DFT results

monoclinic PtPd₂Ni₅Si₈ (Pm, No. 6); PET-OMat-S (machine-learned potential); compression modulus: 159 GPa
monoclinic PtPdRu₂Si₄ (Pm, No. 6); MACE-MPA-0 (machine-learned potential); compression modulus: 177 GPa
MnFe2Ni (C2/m); PET-OMat-S (machine-learned potential); compression modulus: 74 GPa
hexagonal Ni₂Au₂CdGe (P6̄m2, No. 187); PET-OMat-S (machine-learned potential); compression modulus: 132 GPa
WRuCo6 (P-6m2); MACE-MPA-0 (machine-learned potential); compression modulus: 242 GPa
monoclinic Ta₂V₃CN₄ (Cm, No. 8); PET-MAD-S 1.6 (machine-learned potential); compression modulus: 298 GPa
HfSiSe (P4/nmm); PBE+D3(BJ); compression modulus: 121 GPa
trigonal Cd₅ZnS₅Se (P3m1, No. 156); Stillinger-Weber (force field); compression modulus: 64 GPa
tetragonal Ti₇Ag₃Al₄ (P4mm, No. 99); MACE-MPA-0 (machine-learned potential); compression modulus: 127 GPa
monoclinic PtPdGeSi (Pm, No. 6); PET-OMat-S (machine-learned potential); compression modulus: 144 GPa
cubic CuTe (Fm3̄m, No. 225); rev-vdW-DF2; compression modulus: 77 GPa
orthorhombic ordered W₀.₂₅Mo₀.₇₅S₂ (Pmm2, No. 25); MACE-MPA-0+D3(BJ) (machine-learned potential); compression modulus: 74 GPa
Rb2PbCdBr6 (P4/mmm); PET-MAD-S 1.6 (machine-learned potential); compression modulus: 22 GPa
wurtzite InSb (P6₃mc, No. 186); MACE-MPA-0 (machine-learned potential); compression modulus: 40 GPa; vs experimental value: InSb (F-43m): bulk modulus 46.6 GPa (300 K, from measured elastic constants)
hexagonal La₂F₃Br₃ (P6̄, No. 174); PET-MAD-S 1.6 (machine-learned potential); compression modulus: 58 GPa
γ-Y₂Si₂O₇ (P2₁/c, No. 14); MACE-MPA-0 (machine-learned potential); compression modulus: 126 GPa; vs experimental value: bulk modulus 112 GPa (γ, ceramic)